Simulation summary

[r2SCAN+rVV10] Cs2RbKBr4 (R-3m): crystal density = 3.51 g/cc, decomposition energy ΔEd (compound minus competing phases) = 29 meV atom⁻¹, cohesive energy = 3.15 eV per atom
[DFT-r2SCAN] LaInSn2 (P4/mmm): room-temperature resistivity = 19.7 μΩ-cm
[DFT-r2SCAN] LaZnPO (No. 129): crystal density = 5.75 g/cc, decomposition energy ΔEd (compound minus competing phases) = -111 meV atom⁻¹, cohesive energy = 5.00 eV per atom
[DFT-r2SCAN] Na2VO2(BO3) (Pm): net magnetic moment μ = 0.00 μ_B/atom
[DFT-HSE06] Ba₂CaF₆ (No. 164): calculated band-gap energy = 8.41 eV
[DFT-r2SCAN] ullmannite-type PdSbS: crystal density = 7.10 g/cc, decomposition energy ΔEd (compound minus competing phases) = -45 meV atom⁻¹, cohesive energy = 3.65 eV per atom, DOS at the Fermi level = 0.35 per eV per atom
[DFT-r2SCAN] dilithium cyanamide (Li₂CN₂) (No. 166): V/N = 10.6 Å3/atom; vs observed: Li2CN2 (I4/mmm): volume = 11.78 Å³/atom (diffraction)
[DFT-r2SCAN] SrTaO3F (Cmc21): V/N = 13.9 Å3/atom
[r2SCAN+rVV10, for the best-conducting or the mean polarisation] ScNiSi (No. 62): lowest plasmon energy (best-conducting or mean polarization) = 17.06 eV
[r2SCAN with independent particles and HSE06's gap] Ra₅Ba₃Te₈I₈ (No. 8), gap: HSE06, wavelength: 589, thickness: 500: difference in optical absorption threshold between polarizations = 1.51 eV, α(589 nm) = 40.95 per μm, theoretical maximum solar cell efficiency for a film 500 nm thick = 29.9 %, ε∞ (IPA) = 7.07
[G0W0 with spin-orbit coupling] Li₄OsH₆ (No. 167): calculated band-gap energy = 4.39 eV
[DFT-HSE06] Ga₈P₆Se₂S (No. 20): net magnetic moment μ = 0.00 μ_B/atom
[DFT-r2SCAN] CsAgF₃ (No. 140): calculated lowest direct bandgap = 0.24 eV
[r2SCAN+rVV10] tin antimonide (SnSb) (No. 160): net magnetic moment μ = 0.00 μ_B/atom
[DFT-r2SCAN] calcium diazide (Ca(N₃)₂) (No. 70): V/N = 13.2 Å3/atom
[r2SCAN+rVV10] YBr₃(ClO₂)₂ (No. 12): formation energy = -0.81 eV per atom
[DFT-HSE06] NaAuO2 (C2/m): high-frequency dielectric constant = 4.04, lowest zone-center optical phonon frequency = 108 cm^-1, highest Γ-point phonon frequency including LO–TO splitting = 704 cm^-1
[DFT-r2SCAN] Cd3CrSe4 (P-42m) (remark: the magnetic order is undecided): largest site-resolved magnetic moment = 3.46 μB, magnetisation μ0M = 0.00 T, modulus of the electron spin polarization P(EF) = 0.0 %, E(lowest non-FM order) − E(FM) = -0.6 meV per magnetic atom
[r2SCAN with the coupling to phonons] LiAgB₂ (No. 160): linear specific heat coefficient at the r2SCAN level = 3.85 mJ/(mol K²)
[r2SCAN+rVV10] Pd2Te2I (Cmmm): formation energy = -0.22 eV per atom
[DFT-HSE06] Rb3NbTe4 (Cmc21): calculated lowest direct bandgap = 1.83 eV, calculated fundamental gap including spin–orbit effects = 1.67 eV
[DFT-r2SCAN] RaSr4 (I4/m): crystal density = 3.20 g/cc, cohesive energy = 1.70 eV per atom, DOS at the Fermi level = 1.22 per eV per atom
[DFT-PBEsol] YIr2Al (R-3m): formation energy = -0.89 eV per atom
[r2SCAN+rVV10] Ba3SbI3 (Pm-3m): net magnetic moment μ = 0.00 μ_B/atom
[phonons alone in r2SCAN, at 300 K] Lu₃As₂Te (No. 164): electron MFP at 300 K from r²SCAN = 15.7 nm
[DFT-r2SCAN] TlBiO₂ (No. 6): calculated band-gap energy = 1.68 eV
[DFT-r2SCAN] dysprosium orthotantalate (DyTaO₄) (No. 13): V/N = 12.2 Å3/atom; vs observed: volume = 12.36 Å³/atom (diffraction)
[DFT-r2SCAN] vanadium diphosphide (VP₂) (No. 12): calculated band-gap energy = 0.00 eV
[phonons alone in r2SCAN, at 300 K] ScRh₂In (No. 225): electron MFP at 300 K from r²SCAN = 40.4 nm
[r2SCAN+rVV10] K₄CdSb₂ (No. 166): net magnetic moment μ = 0.00 μ_B/atom
[DFT-HSE06] Bi2SiO5 (Cmcm): calculated band-gap energy = 4.03 eV
[PBEsol, at 300 K with vibrations] Dy2AuAl6Si4 (R-3m): vibrationally corrected PBEsol equilibrium volume at 300 K = 19.42 Å3/atom; vs observed: volume = 19.61 Å³/atom (293 K, diffraction)